| formula | space group | case | theory | remark | result | measured |
|---|---|---|---|---|---|---|
| tetragonal LaZnSi3 | I-4m2 | - | DFT-LDA | - | formation energy -0.26 eV atom⁻¹ | - |
| rhombohedral cadmium sulphide | R3m | - | HSE | without LO-TO splitting | highest-frequency Γ mode without LO–TO splitting 296 cm⁻¹ | CdS (F-43m): highest zone-centre phonon = 246 cm⁻¹ (film, 4.1 nm, 100 K, in situ resonant Raman) |
| tetragonal InGaS2 | I4/mcm | - | HSE | - | atomic volume 23.6 Å3/atom | - |
| monoclinic PbHg2MgTe2S2 | C2 | - | PET-MAD-S 1.6 (machine-learned potential) | doubtful: the cell and its end members may not have kept one structure | mixing enthalpy with respect to I-4 PbHg2MgTe4 and I-4 PbHg2MgS4 6.902 meV/atom | - |
| monoclinic Ge5C3 | Cm | (001) in-plane biaxial strain of -1% | GGA-PBEsol | without LO-TO splitting | highest-frequency Γ mode without LO–TO splitting 1012 cm⁻¹ | - |
| orthorhombic Cs2TiSe3 | Cmcm | (010) in-plane biaxial strain of +1% | SG4 | - | strain energy Es 0.716 meV/atom; average in-plane stress (tensile positive) 0.393 GPa | - |
| V3Ta5 | P4/mmm | - | r²SCAN+rVV10+SOC | - | atomic volume 16.1 Å3/atom | - |
| Ti3Ta3Si4 | Amm2 | - | PET-OMAD-S (machine-learned potential) | - | formation energy -0.80 eV atom⁻¹ | - |
| orthorhombic InAl4NAs4 | Imm2 | - | GGA-PBEsol | - | atomic volume 20.4 Å3/atom | - |
| MgIn2SnN4 | I-42m | - | PET-OMat-S (machine-learned potential) | - | formation energy -0.18 eV atom⁻¹ | - |
| Zr3S4Se2 | P31m | - | MACE-MPA-0+D3(BJ) (machine-learned potential) | - | atomic volume 22.9 Å3/atom | - |
| orthorhombic molybdenum trisulfide | Imma | (001) in-plane biaxial strain of +2% | r²SCAN-L | - | density of states within about 0.2 eV of the Fermi energy 0.670 states/eV per atom | - |
| CaCoGeSi2 | I4mm | - | GGA-PBEsol | - | c33 189.7 GPa; c44 48.24 GPa; νH 0.316; isotropic aggregate VP 5.924 km s⁻¹; polycrystalline shear wave velocity 3.074 km s⁻¹; θD from the mean sound velocity 406.0 K | - |
| AgO | I41/a | - | r²SCAN | without LO-TO splitting | highest-frequency Γ mode without LO–TO splitting 552 cm⁻¹ | - |
| NiRu2 | P-3m1 | - | SevenNet-l3i5 (machine-learned potential) | - | formation energy 0.19 eV atom⁻¹ | - |
| trigonal Pt3S2Se4 | P-3m1 | - | optB88-vdW | - | atomic volume 20.6 Å3/atom | - |